{"formula": "Na2AuP", "sg": "Cmcm", "xc": "DFT (r2SCAN)", "remark": "without LO-TO splitting", "ω_max(Γ) [cm⁻¹]": 344}
{"formula": "niobium dioxychloride", "sg": "Ama2, no. 40", "xc": "r²SCAN+rVV10", "remark": "without LO-TO splitting", "ω_max(Γ) [cm⁻¹]": 851}
{"formula": "hafnium zirconate", "sg": "P2₁2₁2, no. 18", "xc": "DFT (r2SCAN)", "remark": "without LO-TO splitting", "ω_max(Γ) [cm⁻¹]": 778}
{"formula": "sulvanite Cu3NbTe4", "sg": "P-43m", "xc": "r²SCAN+rVV10", "remark": "without LO-TO splitting", "ω_max(Γ) [cm⁻¹]": 264}
{"formula": "Cu3NbTeSe3", "sg": "R3m", "xc": "DFT (r2SCAN)", "remark": "without LO-TO splitting", "ω_max(Γ) [cm⁻¹]": 313}
{"formula": "thallium actinium cadmium selenide (Tl₂Ac₂CdSe₅)", "sg": "P3m1, no. 156", "xc": "DFT (r2SCAN)", "remark": "without LO-TO splitting", "ω_max(Γ) [cm⁻¹]": 199}
{"formula": "TiGeO₄", "sg": "Pmn2₁, no. 31", "xc": "DFT (r2SCAN)", "remark": "without LO-TO splitting", "ω_max(Γ) [cm⁻¹]": 836}
{"formula": "lithium metaborate", "sg": "I-42d, no. 122", "xc": "DFT (r2SCAN)", "remark": "without LO-TO splitting", "ω_max(Γ) [cm⁻¹]": 967}
{"formula": "sodium lithium magnesium fluoride (NaLiMg₂F₆)", "sg": "R3, no. 146", "xc": "DFT (PBEsol)", "remark": "without LO-TO splitting", "ω_max(Γ) [cm⁻¹]": 489}
{"formula": "LaBr₄O₂(ClO₂)", "sg": "Pc, no. 7", "xc": "r²SCAN+rVV10", "remark": "without LO-TO splitting", "ω_max(Γ) [cm⁻¹]": 793}
{"formula": "barium lead chloride (BaPbCl₄)", "sg": "I4₁/amd, no. 141", "xc": "DFT (r2SCAN)", "remark": "without LO-TO splitting", "ω_max(Γ) [cm⁻¹]": 199}
{"formula": "celestine (strontium sulphate)", "sg": "Pnma, no. 62", "xc": "r²SCAN+rVV10", "remark": "without LO-TO splitting", "ω_max(Γ) [cm⁻¹]": 1245, "expt.": "highest zone-centre phonon = 1190 cm⁻¹ (295 K, Raman spectroscopy)"}
{"formula": "sodium nickel phosphide (Na₂NiP₂)", "sg": "Cmcm, no. 63", "xc": "DFT (r2SCAN)", "remark": "without LO-TO splitting", "ω_max(Γ) [cm⁻¹]": 497}
{"formula": "niobium oxide phosphate", "sg": "Cc, no. 9", "xc": "DFT (r2SCAN)", "remark": "without LO-TO splitting", "ω_max(Γ) [cm⁻¹]": 1157}
{"formula": "tetragonal strontium tin oxide", "xc": "DFT (r2SCAN)", "remark": "without LO-TO splitting", "ω_max(Γ) [cm⁻¹]": 772}
{"formula": "samarium tantalum oxide (Sm₃TaO₇)", "sg": "Ama2, no. 40", "xc": "DFT (r2SCAN)", "remark": "without LO-TO splitting", "ω_max(Γ) [cm⁻¹]": 859}
{"formula": "Bi₂InS₄Cl", "sg": "C2/m, no. 12", "xc": "r²SCAN+rVV10", "remark": "without LO-TO splitting", "ω_max(Γ) [cm⁻¹]": 300}
{"formula": "potassium radium lanthanum oxide (KRa₂LaO₄)", "sg": "Cmmm, no. 65", "xc": "DFT (r2SCAN)", "remark": "without LO-TO splitting", "ω_max(Γ) [cm⁻¹]": 411}
{"formula": "uranium titanium niobium oxide (UTiNb₂O₁₀)", "sg": "Fddd, no. 70", "xc": "DFT (r2SCAN)", "remark": "without LO-TO splitting", "ω_max(Γ) [cm⁻¹]": 985}
{"formula": "LiYP₂S₆", "sg": "P-31c, no. 163", "xc": "r²SCAN+D4", "remark": "without LO-TO splitting", "ω_max(Γ) [cm⁻¹]": 574}
{"formula": "Al(SCN)Cl₂", "sg": "Pm, no. 6", "xc": "r²SCAN+rVV10", "remark": "without LO-TO splitting", "ω_max(Γ) [cm⁻¹]": 2136}
{"formula": "Na2TlAlTe4", "sg": "I-42m", "xc": "r²SCAN+rVV10", "remark": "without LO-TO splitting", "ω_max(Γ) [cm⁻¹]": 299}
{"formula": "lithium sulfocyanate", "sg": "R3m, no. 160", "xc": "hybrid DFT (HSE06)", "remark": "without LO-TO splitting", "ω_max(Γ) [cm⁻¹]": 2148}
{"formula": "nadorite (PbSbO₂Cl)", "xc": "DFT (r2SCAN)", "remark": "without LO-TO splitting", "ω_max(Γ) [cm⁻¹]": 579}
{"formula": "barium strontium titanium oxide (BaSr₂TiO₅)", "sg": "P4/mmm, no. 123", "xc": "DFT (r2SCAN)", "remark": "without LO-TO splitting", "ω_max(Γ) [cm⁻¹]": 609}
{"formula": "calcium tin selenide (CaSnSe₂)", "sg": "R-3m, no. 166", "xc": "DFT (r2SCAN)", "remark": "without LO-TO splitting", "ω_max(Γ) [cm⁻¹]": 204}
{"formula": "sodium aluminum hexafluoride", "sg": "R-3, no. 148", "xc": "r²SCAN+rVV10", "remark": "without LO-TO splitting", "ω_max(Γ) [cm⁻¹]": 598, "expt.": "Na3AlF6 (P21/c): highest zone-centre phonon = 608 cm⁻¹ (powder, 295 K, ATR infrared)"}
{"formula": "Li₁₀Sc₃TeBr₁₇", "sg": "P2/m, no. 10", "xc": "DFT (r2SCAN)", "remark": "without LO-TO splitting", "ω_max(Γ) [cm⁻¹]": 363}
{"formula": "cesium sodium gallium arsenide (Cs₂NaGaAs₂)", "sg": "Ibam, no. 72", "xc": "r²SCAN+rVV10", "remark": "without LO-TO splitting", "ω_max(Γ) [cm⁻¹]": 220}
{"formula": "ZrB2O4F2", "sg": "Amm2", "xc": "hybrid DFT (HSE06)", "remark": "without LO-TO splitting", "ω_max(Γ) [cm⁻¹]": 1465}
{"formula": "lithium aluminum chloride (Li₂AlCl₅)", "sg": "P2₁, no. 4", "xc": "r²SCAN+rVV10", "remark": "without LO-TO splitting", "ω_max(Γ) [cm⁻¹]": 527}
{"formula": "Sr3Ru(CN)4", "sg": "Cm", "xc": "r²SCAN+rVV10", "remark": "without LO-TO splitting", "ω_max(Γ) [cm⁻¹]": 1901}